Benchmark for C13H10BrN5O8 (P1)

### Volume
| source | value | notes |
|---|---|---|
| r2SCAN+rVV10 | 10.39 Å³/atom | calculated |
| lab | 11.13 Å³/atom | 173 K, diffraction |